Cr3Si-type Nb$_3$Sb; r2SCAN, at 300 K with vibrations; mean atomic volume at T = 300 K (r²SCAN, lattice vibrations included): 18.54 Å³/atom [measured: volume 18.24 Å³/atom (diffraction)]
ZnAlSbS (space group R3m); r2SCAN; heat of formation: -0.55 eV per atom
CeNi$_2$Cu$_2$Al (space group Cmmm); r2SCAN (remark: the magnetic order is undecided); magnetic moment: 0.00 μB/atom
α-cristobalite gallium(III) phosphate; SCAN; theoretical energy gap: 5.23 eV [measured: GaPO4 (P3121): band gap 7.1 eV]
Ba7MgW8N24 (space group P1), (100) surface; r2SCAN (remark: may be polar); surface energy γ: 0.71 J m⁻²
ZnSiSb$_2$ (space group I$\bar{4}$2d); DD-r2SCANH with spin-orbit coupling; energy by which the lowest direct gap exceeds the band gap with the DD-r2SCANH functional: 0.18 eV
Gd$_3$InO$_6$ (space group R$\bar{3}$); r2SCAN; magnetic moment: 0.00 μB/atom
Ti2W2C3 (space group R-3m), (10-17) surface, slab: large; RPBE; DFT-RPBE adsorption energy E$_{ads}$ of H: -0.55 eV; OH adsorption energy using the revised PBE functional of Hammer, Hansen and Nørskov: -0.47 eV; RPBE adsorption energy difference ΔE_H − ΔE_OH: -0.08 eV
CoTeO$_4$ (space group P2$_1$/c); HSE06; atomic volume: 11.1 Å³/atom
(010)-oriented LaAu$_4$Ge$_2$ surface (space group Cmmm); r2SCAN (remark: on (010), N next to La, H to Ge and La); dissociative adsorption barrier of gas-phase NH$_3$ (r2SCAN): 0.25 eV; kinetic barrier to dissociation of surface-bound NH$_3$ with the r2SCAN meta-GGA: 1.10 eV; DFT-r2SCAN transition-state energy for bond cleavage in NH$_3$: 0.251 eV; r2SCAN energy of NH$_3$ fragments coadsorbed on neighboring sites: -0.69 eV
δ′-dititanium nitride; r2SCAN; Wulff-shape surface energy Σγ_hkl A$_{hkl}$/ΣA_hkl: 2.177 J m⁻²; area fraction of the dominant facet family in the Wulff shape: 54 %; flatness of the minimum-surface-energy crystal shape: 1; degree of elongation of the equilibrium particle shape: 1.01; equilibrium morphology sphericity: 0.87; energy of formation for a particle 5 nanometres in size: -1.205 eV per atom
NiAs-type ZrTe (space group P63/mmc), (20-21) surface; r2SCAN; surface energy γ: 0.87 J m⁻²
Cr23C6-type Fe23B6 (space group Fm-3m); r2SCAN; magnetic moment: 1.97 μB/atom
Y$_6$Co$_2$In (space group Immm); r2SCAN; magnetic moment: 0.04 μB/atom
Sc$_6$SiSe$_5$ (space group C2/m); r2SCAN; density ρ: 4.67 g/cm³; energy above the convex hull of competing phases: -7 meV/atom; cohesive energy E$_c$: 5.16 eV per atom; density of states at the Fermi level: 0.50 per eV per atom
HfCoPt$_2$ (space group P4/mmm); r2SCAN; heat of formation: -0.86 eV per atom
Ta$_3$C (space group R$\bar{3}$m); r2SCAN; heat of formation: -0.43 eV per atom
Zr$_6$CoBi$_2$ (space group P$\bar{6}$2m); r2SCAN; magnetic moment: 0.00 μB/atom
Cs$_2$MgF$_4$ (space group I4/mmm); r2SCAN+rVV10; shear elastic modulus: 20 GPa; Young's modulus E: 53 GPa
K$_2$Pd$_2$Sb (space group R$\bar{3}$m), neutral vacant Sb site; r2SCAN; vacancy-induced Δμ$_{tot}$: 0.65 Bohr magnetons
(103)-oriented FePt$_2$ surface (space group I4/mmm); r2SCAN; work function φ: 5.15 eV
SrMg2Pd (space group Cmcm), (130) surface; r2SCAN; surface energy γ: 0.71 J m⁻²
Sc4Ti3O12 (space group P-1); G0W0@r2SCAN; theoretical G0W0 band gap: 4.74 eV
YAsTe (space group Pnma); r2SCAN; atomic volume: 25.5 Å³/atom